Simulation summary

| crystal | symmetry | system | theory | remark | result | observed |
|---|---|---|---|---|---|---|
| Pd2AgCu3 | - | (101) film, about 8 Å thick ({310} on the underlying cubic axes), with Ni for the outermost Cu | PBEsol | - | E$_{vac}$ − E$_{F}$ 4.7 eV | - |
| MoPd$_{6}$Zn | P4/mmm | - | WC | - | D(E) averaged from about 0.4 eV below to about 0.4 eV above E$_{F}$ 0.632 states/eV per atom | - |
| Sn$_{2}$TeSe$_{6}$ | C2/m | - | r2SCAN+rVV10 | - | CBM effective mass 0.35 m_e | - |
| Nb$_{2}$CN | P-6m2 | neutral nitrogen-on-carbon antisite defect (N$_\text{C}$), 32-atom cell | SOGGA | - | D(E) averaged from about 0.4 eV below to about 0.4 eV above E$_{F}$ 0.381 states/eV per atom | - |
| HfVCo$_{4}$ | F-43m | scandium substitutional on hafnium (Sc$_\text{Hf}$), 1 in 4 | r2SCAN | doubtful | net spin magnetic moment per cell 29.3 μ_B | - |
| Mg$_{2}$Cd$_{2}$S$_{3}$Se | Cmmm | neutral vacancy on the sulfur sublattice (V$_\text{S}$) (next to 2 Cd and 4 Mg), 32-atom cell, from the pure elements | HSE06 | doubtful: it includes the strain energy of another functional's geometry | energy of formation 3.5 eV | - |
| GaSe$_{2}$ | P-1 | atomically thin sheet, 4 layers | LDA | - | ionization potential (IP) 4.8 eV | - |
| Hf$_{2}$ZrTiSe$_{8}$ | P2/m | atomically thin sheet, 2 layers | rVV10 | - | E$_{vac}$ − E$_{CBM}$ 5.4 eV | - |
| Hf$_{2}$TlC MAX phase | - | - | PBEsol | doubtful | D(E) averaged from about 0.4 eV below to about 0.4 eV above E$_{F}$ 0.266 states/eV per atom | - |
| MgAg$_{2}$Ga$_{5}$ | Pbam | neutral vacancy on the magnesium sublattice (V$_\text{Mg}$), 32-atom cell, from the pure elements | PBEsol | - | energy of formation 0.7 eV | - |
| chromium gallium carbide MAX phase | P6$_{3}$/mmc | mercury substitutional on gallium (Hg$_\text{Ga}$), 1 in 8 | HSE06 | doubtful: the cell isn't fully relaxed | energy of substitution -7.8 eV | - |
| Sn$_{3}$Ge$_{3}$STe$_{5}$ | P1 | - | AM05 | - | theoretical HOMO-LUMO energy gap ΔE$_{HL}$ 0.146 eV | - |
| Y4Ag2InGa | R-3m | (11-20) surface, 12.8 Å film | r2SCAN | - | average distance from each atom to its closest neighbor 3.058 Å; film thickness (nucleus to nucleus) 10.75 Å; separation of the closest pair of atoms 2.918 Å | - |
| Ca$_{2}$AgCu$_{2}$(0 1 0) | C2/c | 11.1 Å film | HSEsol | - | D(E) averaged from about 0.2 eV below to about 0.2 eV above E$_{F}$ 0.429 states/eV per atom | - |
| MgZn$_{2}$O$_{3}$ | P3m1 | gallium substitutional on zinc (Ga$_\text{Zn}$) (site 4 of 4), 1 in 16 | PBEsol | doubtful | energy of substitution -0.2 eV | - |
| MgNiN | P4/mmm | - | r2SCAN | - | incompressibility 137 GPa | - |
| BaMgO$_{2}$(0 0 1) | Pnma | 6.0 Å film | TM | - | E$_{vac}$ − E$_{CBM}$ 2.2 eV | - |
| tetragonal Co2PrSi2 | No. 139 | neutral cobalt vacancy defect, 25-site supercell, all Δμ = 0 relative to the elemental phases | SevenNet-l3i5 (machine-learned potential) | - | energy of formation 1.4 eV | - |
| Sc$_{4}$In$_{2}$AlN$_{7}$ | Cm | neutral vacancy on the indium sublattice (V$_\text{In}$) (site 2 of 2), 42-atom cell, from the pure elements | PBEsol | doubtful | energy of formation 4.7 eV | - |
| ZrPt$_{3}$Se$_{5}$Te$_{3}$ | P3m1 | sulfur substitutional on selenium (S$_\text{Se}$) (site 5 of 5), 1 in 15 | r2SCAN | - | D(E) averaged from about 0.4 eV below to about 0.4 eV above E$_{F}$ 0.317 states/eV per atom | - |
| Sr$_{2}$Cu$_{3}$S$_{4}$O | Imm2 | - | MACE-MPA-0 (machine-learned potential) | doubtful: the cell and its end members may not have kept one structure | alloy formation enthalpy from the Immm parent compounds Sr$_{2}$Cu$_{3}$O$_{5}$ and Sr$_{2}$Cu$_{3}$S$_{5}$ 72.59 meV/atom | - |
| bixbyite indium oxide | - | tellurium substitutional on indium (Te$_\text{In}$) (site 1 of 2), 1 in 16 | r2SCAN | - | unit-cell parameter a 10.22 Å; ⟨d⟩ from the doped site to its 6 NNs 2.197 Å; volumetric strain based on volume per atom 1.769 % | - |
| Rb$_{2}$TlBr$_{3}$(0 1 0) | Immm | 10.1 Å film | r2SCAN | - | ionization potential (IP) 5.7 eV | - |
| Li$_{2}$BeSiTe$_{4}$ | I-4 | magnesium substitutional on beryllium (Mg$_\text{Be}$), 1 in 4 | HSE06 | doubtful: it includes the strain energy of another functional's geometry | energy of substitution -0.9 eV | - |
| NbVSi(0 0 1) | Pnma | 15.7 Å film | PET-OMat-S (machine-learned potential) | - | surface formation energy 2.7 J m⁻² | - |
| Zr2PtGa2 | P4/mbm | (100) surface, 16.2 Å film | r2SCAN | - | D(E) averaged from about 0.2 eV below to about 0.2 eV above E$_{F}$ 0.532 states/eV per atom | - |
| MgLaAgIn(1 1 0) | F-43m | 10.3 Å film | HSE06 | doubtful: it includes the strain energy of another functional's geometry | surface formation energy 0.9 J m⁻² | - |
| HgZn$_{2}$CdS$_{4}$ | Pm | - | WC | - | ΔE$_{f}$ -0.7 eV per atom | - |
| Zr$_{2}$IrPtSi$_{2}$(1 0 0) | Pmn2$_{1}$ | 7.8 Å film | r2SCAN+rVV10+SOC | - | E$_{vac}$ − E$_{F}$ 4.5 eV | - |
| CsIO3 | Pmn21 | - | r2SCAN | - | average volume per atom 21 Å3/atom | CsIO3 (R3m): volume = 20.37 Å³/atom (296 K, diffraction) |
| Mg$_{6}$ZnInGa | P-62c | - | LDA | - | D(E) averaged from about 0.4 eV below to about 0.4 eV above E$_{F}$ 0.377 states/eV per atom; alloy formation enthalpy from the P-62m parent compounds Mg$_{6}$ZnGa$_{2}$ and Mg$_{6}$ZnIn$_{2}$ 4.733 meV/atom | - |
| LaNbO$_{4}$ (lanthanum niobate) | P2$_{1}$ | neutral vacancy on the lanthanum sublattice (V$_\text{La}$), 24-atom cell, from the pure elements | MACE-MPA-0 (machine-learned potential) | - | energy of formation 11.8 eV | - |